Calculated properties

According to WC, W substituting for Al (6-fold site) in δ-Pd2Al3 (P-3m1) (5.56% W) has a mean density of states in a window of roughly ±0.4 eV centred on E$_{F}$ of 0.383 states/eV per atom. According to r2SCAN meta-GGA, P substituting for N (site 4 of 4) in VW4CN4 (P3m1) (1 in 16) has a mean density of states in a window of roughly ±0.4 eV centred on E$_{F}$ of 0.355 states/eV per atom. At the r2SCAN+SOC level, CaAu$_{7}$ (No. 225) shows a mean density of states in a window of roughly ±0.4 eV centred on E$_{F}$ of 0.329 states/eV per atom. At the optB88-vdW level, a neutral Zr antisite on the Nb site in Zr$_{2}$TiNbN$_{4}$ (No. 187) (72-atom supercell) shows a mean density of states in a window of roughly ±0.4 eV centred on E$_{F}$ of 0.379 states/eV per atom. At the r2SCAN meta-GGA level, Zr$_{5}$BN$_{4}$ (No. 87) shows a mean density of states in a window of roughly ±0.4 eV centred on E$_{F}$ of 0.268 states/eV per atom. According to HSE06 hybrid DFT, In5N2PAs2 (Cm) has a mean density of states in a window of roughly ±0.4 eV centred on E$_{F}$ of 0.066 states/eV per atom. According to HISS, Cu substituting for Ni in Y3Pt2Ni (P4/mmm) (25% Cu) (remark: doubtful: the k-mesh, or the interpolation on it, may be too coarse) has a mean density of states in a window of roughly ±0.4 eV centred on E$_{F}$ of 0.500 states/eV per atom. At the r2SCAN+D3(BJ)+SOC level, neutral interstitial Te in Pt$_{2}$Te$_{3}$ (No. 167) (30-atom supercell) shows a mean density of states in a window of roughly ±0.4 eV centred on E$_{F}$ of 0.507 states/eV per atom. According to r2SCAN-L, Cu4Ge (I4/m) has a mean density of states in a window of roughly ±0.4 eV centred on E$_{F}$ of 0.273 states/eV per atom. According to r2SCAN meta-GGA, an Ir atom occupying an In lattice site in InTe-II (1-in-16 replacement) has a mean density of states in a window of roughly ±0.4 eV centred on E$_{F}$ of 0.397 states/eV per atom. According to HSE06 hybrid DFT, TiNbZn$_{6}$ (No. 123) has a mean density of states in a window of roughly ±0.4 eV centred on E$_{F}$ of 0.437 states/eV per atom. At the HSE06 hybrid DFT level, a neutral Cu-site vacancy (site 2 of 5) in SrMgCu$_{10}$ (No. 47) (24-atom supercell) shows a mean density of states in a window of roughly ±0.4 eV centred on E$_{F}$ of 0.272 states/eV per atom. According to AM05, a Ca atom occupying a Sr lattice site (12-fold site) in Ba$_{11}$Sr$_{3}$ (No. 12) (1-in-6 replacement) has a mean density of states in a window of roughly ±0.4 eV centred on E$_{F}$ of 1.336 states/eV per atom. According to HSE06 hybrid DFT, La substituting for Ti in Ti3Ni4 (R-3) (1 in 12) has a mean density of states in a window of roughly ±0.4 eV centred on E$_{F}$ of 0.481 states/eV per atom. According to r2SCAN meta-GGA, an Ag atom occupying an Au lattice site in AuCu$_{2}$ (No. 194) (doped with 25% silver) has a mean density of states in a window of roughly ±0.4 eV centred on E$_{F}$ of 0.299 states/eV per atom. At the BLYP level, MnTe$_{2}$ (No. 205) shows a mean density of states in a window of roughly ±0.4 eV centred on E$_{F}$ of 0.818 states/eV per atom, a DOS spin polarization near E$_{F}$ of -71.29 % and a largest on-site spin moment of 1.286 Bohr magnetons. As measured, it has an ordered moment of 4.28 μB (for Mn, at 4 K). At the mBEEF level, HfCoAl$_{5}$ (No. 123) shows a mean density of states in a window of roughly ±0.4 eV centred on E$_{F}$ of 0.321 states/eV per atom. At the r2SCAN meta-GGA level, a Pd atom occupying an Al lattice site in NiAl$_{2}$O$_{4}$ (No. 141) (1-in-8 replacement) shows a mean density of states in a window of roughly ±0.4 eV centred on E$_{F}$ of 0.103 states/eV per atom, a DOS spin polarization near E$_{F}$ of -97.83 %, a total magnetic moment per cell of 7 Bohr magnetons and a largest on-site spin moment of 1.686 Bohr magnetons. According to r2SCAN+SOC, a neutral Si vacancy (site 5 of 7) in Si7C4Ge3 (P1) (28-atom cell) has a mean density of states in a window of roughly ±0.4 eV centred on E$_{F}$ of 0.140 states/eV per atom. According to HSE06 hybrid DFT, a Ru atom occupying a Hf lattice site in HfNi$_{2}$Si$_{2}$ (No. 139) (1-in-5 replacement) has a mean density of states in a window of roughly ±0.4 eV centred on E$_{F}$ of 0.352 states/eV per atom. According to HSEsol, Y$_{6}$RhZn$_{5}$ (No. 12) has a mean density of states in a window of roughly ±0.4 eV centred on E$_{F}$ of 0.529 states/eV per atom. According to WC, Ag3Al5 (P3m1) has a mean density of states in a window of roughly ±0.4 eV centred on E$_{F}$ of 0.361 states/eV per atom. According to r2SCAN meta-GGA, a neutral Fe vacancy in Fe2Co3 (I4/mmm) (25-atom cell) has a mean density of states in a window of roughly ±0.4 eV centred on E$_{F}$ of 0.547 states/eV per atom, a DOS spin polarization near E$_{F}$ of -53.22 %, a total magnetic moment per cell of 52.36 Bohr magnetons and a largest on-site spin moment of 2.906 Bohr magnetons. At the DFT (PBEsol) level, a Sr atom occupying a La lattice site in La$_{4}$Rh (No. 141) (1-in-24 replacement) shows a mean density of states in a window of roughly ±0.4 eV centred on E$_{F}$ of 1.260 states/eV per atom. According to DFT-LDA, WMo$_{4}$Rh$_{5}$ (No. 123) has a mean density of states in a window of roughly ±0.4 eV centred on E$_{F}$ of 0.655 states/eV per atom. At the rev-vdW-DF2 level, a Fe atom occupying a Ni lattice site (site 2 of 2) in RhNi$_{4}$Cu$_{15}$ (No. 123) (doped with 25% iron) shows a mean density of states in a window of roughly ±0.4 eV centred on E$_{F}$ of 0.792 states/eV per atom, a DOS spin polarization near E$_{F}$ of -19.99 %, a total magnetic moment per cell of 2.788 Bohr magnetons and a largest on-site spin moment of 2.663 Bohr magnetons. At the r2SCAN meta-GGA level, a neutral H interstitial defect in TiMnPd$_{14}$ (No. 123) (32-atom supercell) shows a mean density of states in a window of roughly ±0.4 eV centred on E$_{F}$ of 0.910 states/eV per atom, a DOS spin polarization near E$_{F}$ of -8.19 %, a total magnetic moment per cell of 10.54 Bohr magnetons and a largest on-site spin moment of 4.242 Bohr magnetons. According to HSE06 hybrid DFT, a neutral In vacancy in Rh2NiInB (P4/mmm) (30-atom cell) has a mean density of states in a window of roughly ±0.4 eV centred on E$_{F}$ of 0.509 states/eV per atom. According to r2SCAN meta-GGA, TiNb$_{2}$ (No. 139) has a mean density of states in a window of roughly ±0.4 eV centred on E$_{F}$ of 1.528 states/eV per atom. At the DFT (PBEsol) level, LaFeSi3 (I4mm) shows a mean density of states in a window of roughly ±0.4 eV centred on E$_{F}$ of 0.460 states/eV per atom. According to HSEsol, a neutral S-site vacancy (3-fold site) in Rh$_{3}$S$_{8}$ (No. 148) (33-atom supercell) has a mean density of states in a window of roughly ±0.4 eV centred on E$_{F}$ of 0.194 states/eV per atom. At the DFT (PBEsol) level, VW$_{4}$Si$_{3}$ (No. 140) shows a mean density of states in a window of roughly ±0.4 eV centred on E$_{F}$ of 0.537 states/eV per atom.